Calculated properties

- Cd$_{2}$CaBa$_{7}$ (space group P1): optB88-vdW (remark: doubtful: it includes the strain energy of another functional's geometry) mixing energy relative to Ca$_{4}$Cd and Ba$_{4}$Cd in the I4/m structure 6.034 meV/atom
- In$_{2}$ScYN$_{4}$ (space group P4mm), ε_[001] = -3%, uniaxial: HSE calculated band gap 1.47 eV
- monoclinic HfO2 (space group P21/c), +3.38% shear strain between [001] and [010]: evGW@r²SCAN calculated lowest direct band-gap energy E$_{dir}$ 6.527 eV [experiment: unstrained HfO2 (monoclinic, P21/c): smallest direct gap 5.61 eV (powder, 300 K, diffuse reflectance)]
- MgCdZn4Te6 (space group P3m1): r²SCAN mass density 5.277 g cm⁻³, average nearest-neighbor distance 2.676 angstrom, lattice constant a 4.398 angstrom, c-axis length 21.86 angstrom, average nearest-neighbor distance at the 4-coordinate Te site 2.708 angstrom
- LuBa$_{2}$PO$_{6}$ (space group Fm$\bar{3}$m): vdW-DF-cx volume per atom 12.6 Å3/atom
- Al$_{3}$InAsSb$_{3}$ (space group Amm2): r²SCAN m$_{h}$* (harmonic average over directions) 0.170 m₀
- MoP (space group P63/mmc): HSE (remark: doubtful: it includes the strain energy of another functional's geometry) relative energy E$_{rel}$ vs. the WC-type polymorph 69.27 meV/atom
- CrMnB$_{2}$ (space group Amm2): GGA-PBEsol volume per atom 8.1 Å3/atom
- CsScC2S6 (space group R-3), lattice parameters set to CsAlC2S6 values: r²SCAN (remark: without LO-TO splitting) highest phonon wavenumber at q = 0 (without LO–TO splitting) 920 cm-1
- Ba2TiSnO6 (space group Fm-3m), at 6 GPa: r²SCAN volume per atom 13.0 Å3/atom
- CdBaS$_{2}$O$_{8}$ (space group R$\bar{3}$): HSE (remark: doubtful) m$_{h}$* (harmonic average over directions) 3.540 m₀
- Hg$_{4}$MgTe$_{5}$ (space group I$\bar{4}$m2): r²SCAN volume per atom 35.2 Å3/atom
- Sb$_{4}$O$_{2}$S$_{2}$TeSe (space group Cm): r²SCAN+D3(BJ) calculated lowest direct band-gap energy E$_{dir}$ 0.956 eV
- AlInSc$_{2}$N$_{4}$ (space group C2/m): GGA-PBEsol m$_{h}$* (harmonic average over directions) 0.686 m₀, polycrystalline shear modulus in the Voigt-Reuss-Hill approximation 129.0 GPa, E$_{Hill}$ 320.8 GPa, ν$_{VRH}$ 0.244, isotropic aggregate V$_{P}$ 8.316 km/s
- Mg2SnSiAs4 (space group I-4): HISS calculated band gap 2.32 eV
- Cs2Na2Mg4As3P (space group I4mm), at 8 GPa: r²SCAN relative volume variation -19.58 %